Calculations on orthorhombic Mo2N4NbZr [Pmm2, #25] with SCAN yield an average DOS within approximately ±0.2 eV of the Fermi level of 0.262 states/eV per atom.
With r2SCAN, we obtain for rhombohedral Cd4MgS4Se [R3m, #160] (ε_biax = +0.8% in the (11-20) plane) a lowest optical phonon frequency at Γ (imaginary shown as negative) of 28.50 cm^-1.
Calculations on 2H-niobium disulfide (ε_biax = -1.2% in the (0001) plane) with rVV10 yield an average DOS within approximately ±0.2 eV of the Fermi level of 0.913 states/eV per atom, an elastic strain energy of 3.861 meV per atom and an average in-plane stress (σxx + σyy)/2 (tensile > 0) of -2.788 GPa.
Calculations on tetragonal CoNbPdSi2 [I-4m2, #119] with r2SCAN+rVV10 yield a magnetic moment per atom of 0.24 μB per atom.
Measurements on unstrained La3O7Ta (orthorhombic weberite, Cmcm) find a band gap of 4.6 eV. With RS-DDH, we obtain for weberite-type La3O7Ta (+1% [100] uniaxial strain) a calculated VBM–CBM gap of 5.58 eV.
Calculations on tetragonal Cu2PtZn3 [P4/mmm, #123] with PET-MAD-S 1.6 (machine-learned potential) (remark: without LO-TO splitting) yield an ω_max(Γ) of 208 cm^-1.
Calculations on MgSnCl6 [R-3] with HSE06 yield an average electron effective mass of 0.70 m₀.
Calculations on tetragonal AuTiZr2 [P4/mmm, #123] (in the unit cell of Zr2TiCu) with r2SCAN+rVV10 yield a calculated VBM–CBM gap of 0.00 eV.
Calculations on rhombohedral Al3As2Bi5In4 [R3m, #160] with PET-OMat-S (machine-learned potential) yield a Hill shear modulus of 17.36 GPa, a Young's modulus (Voigt–Reuss–Hill average) of 45.00 GPa, a C11 of 61.31 GPa, a C12 of 26.10 GPa, a C13 of 20.88 GPa and a C33 of 73.44 GPa.
With LDA, we obtain for CrNi3Zn2 [P4/mmm] (on the lattice of MoNi3Zn2) an average DOS within approximately ±0.2 eV of the Fermi level of 0.749 states/eV per atom.
With HSEsol, we obtain for AuMg4 [I4/mmm] (remark: doubtful: it relaxed to a cell whose proportions differ from the given one's by over 8%; without LO-TO splitting) an ω_max(Γ) of 293 cm^-1.
With r2SCAN+D3(BJ), we obtain for monoclinic Ga3InSSe2Te [Cm, #8] a formation energy per atom of -0.61 eV/atom.
With PET-OMat-S+D3(BJ) (machine-learned potential), we obtain for rhombohedral AgCaITe [R-3m, #166] (remark: without LO-TO splitting) an ω_max(Γ) of 214 cm^-1.
With LDA, we obtain for orthorhombic Ag2AlCa3 [Cmmm, #65] an average DOS within approximately ±0.2 eV of the Fermi level of 0.616 states/eV per atom.
Calculations on monoclinic InSc3Te6Tl2 [C2/m, #12] with PBEsol yield a formation energy per atom of -0.88 eV/atom.
In the lab, unstrained LiO (P63/mmc) shows a volume of 8.47 Å³/atom (diffraction). Calculations on LiO [P42/mnm] (-1% biaxial strain in the (001) plane) with PET-MAD-S 1.6 (machine-learned potential) yield a volume of 9.5 Å^3/atom.
With r2SCAN, we obtain for GaAl5P5Sb [P3m1] (remark: doubtful) a lattice thermal conductivity in the c direction at 300 K of 13.17 W m-1 K-1.
Calculations on SrOF [C2/m] with r2SCAN yield an average nearest-neighbor distance at the 8-coordinate Sr site of 2.534 Å.
With r2SCAN, we obtain for tetragonal LiNiRhTa [I-4m2, #119] (in the unit cell of TaRhNiCu) a calculated VBM–CBM gap of 0.00 eV.
In experiments on unstrained AgAlS2 (I-42d), the band gap is 3.19 eV (single crystal, 300 K, thermoreflectance). With HSE06, we obtain for trigonal silver aluminium sulfide [P3m1, #156] (ε_biax = +0.5% in the (10-10) plane) a calculated VBM–CBM gap of 2.78 eV.
Calculations on monoclinic BaS3Si [C2/m, #12] (in the unit cell of BaSiSe3) with LDA yield a calculated direct band gap of 3.025 eV.
Calculations on monoclinic Al2InN4Sc [C2/m, #12] (P = 2 GPa) with PBEsol yield a calculated VBM–CBM gap of 1.91 eV.
With LDA, we obtain for Cd3ZnO4 [P-43m] (+1% biaxial strain in the (110) plane) (remark: without LO-TO splitting) an ω_max(Γ) of 512 cm^-1.
Calculations on cubic AgInMgNi [F-43m, #216] with MACE-MPA-0 (machine-learned potential) yield a Hill shear modulus of 25.15 GPa, a Young's modulus (Voigt–Reuss–Hill average) of 68.91 GPa, a C11 of 101.4 GPa, a C12 of 81.51 GPa, a C44 of 45.91 GPa and a Poisson's ratio (Voigt–Reuss–Hill average) of 0.370.
Calculations on Co3IrSb4TeSe3 [R3] with HSE06 yield a formation energy per atom of -0.36 eV/atom.
With mBEEF, we obtain for tetragonal As2Cr3O2Sr2 [I-4m2, #119] (P = 8 GPa) a magnetic moment per atom of 0.34 μB per atom.
Calculations on hexagonal phosphorus pentafluoride [P6_3/mmc, #194] (P = 0.5 GPa) with vdW-DF2 yield a calculated VBM–CBM gap of 6.80 eV.
Calculations on trigonal Br6CdGaRb [P312, #149] with LDA yield an average electron effective mass of 0.49 m₀.
Calculations on tetragonal BaLaO4Ru [I4mm, #107] with MGGAC yield an average DOS within approximately ±0.2 eV of the Fermi level of 0.264 states/eV per atom, an electron spin polarization in an energy window around EF of -97.63 % and a largest on-site spin moment of 0.761 μ_B.
Calculations on trigonal CaCuIrLa [P3m1, #156] with vdW-DF-C09 yield a formation energy per atom of -0.29 eV/atom.
Calculations on trigonal Br6CdInRb [P312, #149] with r2SCAN yield a theoretical density of 3.955 g/cm³, an average nearest-neighbor distance ⟨dNN⟩ of 2.792 Å, an a-axis lattice constant of 7.069 Å, a lattice constant c of 7.685 Å and an average nearest-neighbor distance at the 2-coordinate Br site of 2.742 Å.
With MS0, we obtain for cubic AlZn3 [Pm-3m, #221] an average DOS within approximately ±0.2 eV of the Fermi level of 0.283 states/eV per atom and an average band velocity magnitude at EF of 13.97 10⁵ m/s.